Computed values

Nb2BC (space group Amm2) by RPA@PBEsol (remark: doubtful: it includes the strain energy of another functional's geometry) -> formation energy -0.4 eV per atom
barium hexafluoroiridate(IV) (space group R$\bar{3}$m) by SCAN (remark: doubtful: it includes the strain energy of another functional's geometry) -> formation energy -2.7 eV per atom
anatase-type stannic oxide (space group I4$_{1}$/amd) by RPA@r2SCAN -> formation energy -1.8 eV per atom [experiment: SnO2 (rutile, P42/mnm): formation enthalpy = -138.8 kcal/mol]
AuTa (space group Cmme) by LDA (remark: doubtful: it includes the strain energy of another functional's geometry) -> formation energy -0.1 eV per atom
Sc4PdAg3 (space group P4/mmm) by MACE-MPA-0 (machine-learned potential) -> formation energy -0.4 eV per atom
Al$_{2}$Ga$_{3}$P$_{6}$Tl (space group P3m1) by rSCAN (remark: doubtful: the cell isn't fully relaxed) -> formation energy -0.5 eV per atom
Nb3VO10 (space group P1) by PBEsol -> formation energy -2.5 eV per atom
BaBr$_{6}$K$_{2}$Mn (space group P$\bar{3}$m1) by SCAN+rVV10 (remark: doubtful: it includes the strain energy of another functional's geometry) -> formation energy -2.0 eV per atom
GaH$_{6}$Rb$_{3}$ (space group Fm$\bar{3}$m) by PET-OMat-S (machine-learned potential) -> formation energy -0.1 eV per atom
CaSr$_{2}$ (space group I4/mmm) by PBEsol -> formation energy 0.0 eV per atom
CuPd$_{2}$Zr (space group I4/mmm) by MACE-MPA-0 (machine-learned potential) -> formation energy -0.6 eV per atom
Hf2 Re1 S3 Te3 (space group P3m1, trigonal) by LDA -> formation energy -0.9 eV per atom
InNi$_{5}$Te (space group P4/mmm) by vdW-DF-C09 -> formation energy 0.1 eV per atom
Co$_{2}$CsP$_{2}$ (space group I4/mmm) by HSE06 -> formation energy -0.4 eV per atom
AgAlO2 (space group P3m1) by MACE-MPA-0+D3(BJ) (machine-learned potential) -> formation energy -2.1 eV per atom
ClF$_{2}$Na$_{3}$ (space group P$\bar{3}$m1) by PET-MAD-S 1.6 (machine-learned potential) -> formation energy -2.6 eV per atom
MoPdV (space group P4/nmm) by optB88-vdW (remark: doubtful: it includes the strain energy of another functional's geometry) -> formation energy -0.1 eV per atom
copper germanium selenide (space group Cc) by PBEsol -> formation energy -0.2 eV per atom [experiment: formation enthalpy = -173.9 kJ/mol, or -0.3004 eV/atom (powder, 298 K, EMF with a solid Cu+ electrolyte)]
Mg2SeTe (space group P4/mmm) by r2SCAN+D3(BJ) -> formation energy -1.2 eV per atom
Nb$_{2}$Si$_{2}$Ti (space group P4/mbm) by HSE06 -> formation energy -0.9 eV per atom
Ir$_{2}$Sn$_{2}$Zn (space group P$\bar{3}$m1) by vdW-DF2 -> formation energy 0.0 eV per atom
Al$_{2}$AsBiTe$_{4}$ (space group P2/m) by AM05 -> formation energy 0.0 eV per atom
AgCaLaSe$_{3}$ (space group P2$_{1}$/m) by PBEsol -> formation energy -1.5 eV per atom
AuCl$_{6}$Zr (space group P$\bar{1}$) by r²SCAN (remark: doubtful: it includes the strain energy of another functional's geometry) -> formation energy -1.4 eV per atom